DFT results

Task: estimate the DFT (LDA) result for Fe5Ga (Cmmm, orthorhombic).
Answer: calculated band gap 0.0 eV

Task: estimate the HSEsol result for Ag4BrCl3 (Amm2, orthorhombic).
Answer: calculated band gap 2.4 eV

Q: What does DFT-r2SCAN give for Rb4Li2BiSb (Amm2, orthorhombic) (+3% [001] uniaxial strain)?
A: The calculated band gap is 0.9 eV.

Q: What does DFT-r2SCAN give for In4GaAs5 (Imm2, orthorhombic) (-1% [100] uniaxial strain) (remark: doubtful: the gap is so narrow that the bands may be crossed or inverted)?
A: The calculated band gap is 0.1 eV.
Experiment gives In0.8Ga0.2As (alloy, zinc blende, F-43m) a band gap of 0.51 eV (film, 300 K, photoluminescence).

Q: What does DFT-PBEsol give for V5Mo2 (I4/mmm, tetragonal) (constrained to the Ta5Mo2 lattice)?
A: The calculated band gap is 0.0 eV.

Task: estimate the DFT-HSE06 result for MgHf2Au3 (P4/mmm) (at 5 GPa).
Answer: calculated band gap 0.0 eV

Task: estimate the DFT-HSE06 result for IrWO5 (Amm2).
Answer: calculated band gap 0.0 eV

Task: estimate the DFT-HSE06 result for Hf3SnO8 (P-43m) (on the lattice of Hf3GeO8).
Answer: calculated band gap 6.0 eV